First-principles data

rhombohedral NaLiTa₂O₆ (space group R3), +1.5% uniaxial strain along [0001] by DFT (PBEsol) → calculated minimum vertical band gap 3.296 eV
orthorhombic Al₃PN₂ (space group Cmc2₁), -4.5% uniaxial strain along [001] by DFT (LDA) → calculated minimum vertical band gap 2.217 eV
tetragonal BaCaTi₂O₆ (space group P4/mmm), -1.6% uniaxial strain along [110] by LAK → calculated minimum vertical band gap 2.656 eV
InN (space group F-43m) by HSE03 → calculated minimum vertical band gap 0.222 eV; vs experiment: band gap = 0.61 eV (zincblende, direct)
tetragonal PbTiO₃, +1.5% uniaxial strain along [100] by DFT (PBE) → calculated minimum vertical band gap 2.884 eV
orthorhombic InGaAl₂P₄ (space group Pmm2) by GW (G0W0 from PBE) → calculated minimum vertical band gap 2.223 eV
cubic HfO₂ (space group Fm3̄m) by HSE06@PBE → calculated minimum vertical band gap 5.627 eV; vs experiment: HfO2 (monoclinic, P21/c): smallest direct gap = 5.61 eV (powder, 300 K, diffuse reflectance)
monoclinic Pb₄NF₄Cl (space group Cm) by HSE06@PBE → calculated minimum vertical band gap 2.916 eV
HgPSeS₂, 2D slab by DFT (PBE) → calculated minimum vertical band gap 1.779 eV
trigonal HfZrSnS₆ (space group P3m1), +2.25% biaxial strain in the (0001) plane, other dimensions held by HSE06@PBE → calculated minimum vertical band gap 2.605 eV
In2GaAlN4 (space group Cm), +1.5% uniaxial strain along [100] by HSE06@PBE → calculated minimum vertical band gap 1.511 eV
M'-LuTaO₄ by HSE06@PBE → calculated minimum vertical band gap 6.363 eV
SiGe (space group Cm), -0.8% biaxial strain in the (010) plane by hybrid DFT (HSE06) → calculated minimum vertical band gap 1.582 eV
rhombohedral Li₈PbO₆ (space group R3̄) by PBE0@PBE → calculated minimum vertical band gap 4.924 eV
hexagonal HfSiC₂ (space group P6₃mc) by DFT (r2SCAN) → calculated minimum vertical band gap 1.368 eV
orthorhombic GeS (space group Pnma) by HSE06@PBE → calculated minimum vertical band gap 1.996 eV; vs experiment: smallest direct gap = 1.59 eV (single crystal, 295 K, photoreflectance)